Calculated properties

At the PET-OMat-S (machine-learned potential) level, Hg3Mg2S5 (R-3m) shows a formation energy of -0.51 eV/atom.
According to HSE06, Ag2Au2CsP2Rb (C2) has a calculated band gap of 1.52 eV.
According to r2SCAN, Ag2O2Pb (C2/c) (+1.2% (010) biaxial strain) has a calculated smallest direct gap of 1.899 eV.
At the PBEsol level, CdMg2PbSe6Zn2 (Cm) shows a bulk modulus of 43 GPa.
At the LDA level, BiF5N2 (Immm) (+3.6% [010]/[100] shear strain) (remark: doubtful: it relaxed to a cell whose proportions differ from the given one's by over 8%) shows an energy relative to the unstrained cell of 0.474 meV/atom and a shear stress of 0.305 GPa.
At the PET-OMat-S (machine-learned potential) level, PtRhTaZn (I-4m2) shows a formation energy of -0.60 eV/atom.
According to SCAN+rVV10, MoNbS3Se (P3m1) has a volume of 19.3 Å³/atom.
At the mBEEF level, CsLi2NaSe2 (P4mm) shows a formation energy of -1.30 eV/atom.
At the LDA level, H2HfSe (Pmn21) (under uniaxial strain of +1% in the [100] direction) shows a density of states within about 0.2 eV of the Fermi level of 0.008 states/eV per atom.
According to r2SCAN, CsIn2O4Rb (I-4) has a static dielectric constant of 10.4.
At the MS-PBEl level, Br4Cu2LiRb (I222) shows a hole mass (harmonic mean over directions) of 2.055 m_e.
At the revTPSS level, Al2NbRhRu2 (P4mm) shows a volume of 14.1 Å³/atom.
At the rMS-RPBEl level, IrN2RhSr2 (Pmmm) shows a density of states within about 0.2 eV of the Fermi level of 0.344 states/eV per atom.
According to r2SCAN, MgYZn2 (Fm-3m) has a resistivity at 300 K of 11.4 μΩ cm.
According to HISS+SOC, AuInNi (Imma) (under uniaxial strain of +3% in the [010] direction) has a calculated band gap of 0.00 eV.
According to HSE06, BaCu2 (Cmmm) has a density of states within about 0.4 eV of the Fermi level of 0.367 states/eV per atom.
According to r2SCAN, Al4As2PSb (R3m) (remark: without LO-TO splitting) has a highest zone-center phonon of 439 cm-1.
At the r2SCAN level, MAX-phase Hf2NSn shows a volume of 16.6 Å³/atom.
At the rVV10 level, SiF4 (I-43m) (at 8 GPa) shows a lowest optical phonon at the zone centre (negative if imaginary) of 220.9 cm⁻¹.
According to LDA, Ag2CdPbS2Se2 (Fmm2) has a density of states within about 0.2 eV of the Fermi level of 0.183 states/eV per atom.
At the r2SCAN+rVV10 level, Li2Pb2S3 (C2/m) shows a volume of 22.3 Å³/atom.
At the WC level, rosiaite-type O6Sb2Sr shows a calculated band gap of 3.05 eV. In experiments on O6Sb2Sr (P-31m), the band gap is 5.0 eV (powder, optical).
According to LDA, AuLi3Pt2 (P4/mmm) (under an applied pressure of 3 GPa) has a volume of 12.8 Å³/atom.
According to HSE06, MgSe2Te2Zn3 (P3m1) (under an applied pressure of 2 GPa) has a change in volume of -3.693 %.